Formula & Space group & lab value & Theory & Result \\
\hline
SnGaNi & P4/nmm & - & DFT (r2SCAN) & calculated band-gap energy 0.00 eV \\
ThSi & Fm-3m & ThSi (Pnma): volume = 24.08 Å³/atom (diffraction) & r2SCAN+rVV10 & atomic volume 27.5 Å³ per atom \\